Simulation summary

1. D023 HfAl3 (space group I4/mmm): vdW-DF2 average volume per atom 18 Å^3/atom
2. L12 Fe3Pt (space group Pm-3m): LAK unit-cell parameter a 3.813 angstrom; vs lab value: a = 3.727 Å (Cu3Au type (L1_2))
3. columbite-(Mn) (manganese(II) niobate): r²SCAN0 enthalpy of formation -2.8 eV per atom
4. Li2In2GeS6 (space group Cc): RPBE average volume per atom 25 Å^3/atom; vs lab value: volume = 22.29 Å³/atom (296 K, diffraction)
5. α-dibismuth trimolybdenum dodecaoxide, at the r2SCAN geometry: r²SCAN with its own U and V computed Eg 3.5 eV; vs lab value: band gap = 2.88 eV
6. HgCr2Se4 (space group Fd-3m): r²SCAN0 Cr spin magnetic moment ms 3.06 μ_B; vs lab value: ordered moment = 3 μB (for Cr, 2 K, saturation magnetization per Cr ion)
7. thorianite (thorium oxide): rVV10 enthalpy of formation -4.1 eV per atom; vs lab value: formation enthalpy = -1230.5 kJ/mol (single crystal, 298 K)
8. MoSi2-type Al2Os: vdW-DF2 unit-cell parameter a 3.243 angstrom, lattice constant c 8.394 angstrom; vs lab value: a = 3.162, c = 8.302 Å (MoSi2 type)
9. phase II caesium nitrate: HSE06+D3 enthalpy of formation -1.1 eV per atom; vs lab value: formation enthalpy = -494.2 kJ/mol (II, 298 K)
10. Ba2GdNbO6 (space group I4/m): RPBE unit-cell parameter a 6.084 angstrom, lattice constant c 8.677 angstrom; vs lab value: a = 5.996, c = 8.515 Å (powder, 295 K, combined synchrotron X-ray and neutron Rietveld refinement)
11. orthorhombic lanthanum indium oxide (space group No. 62): HSE06+D3 computed Eg (direct) 4.54 eV
12. AlNb4C3 (space group No. 194): HSE06 average volume per atom 13 Å^3/atom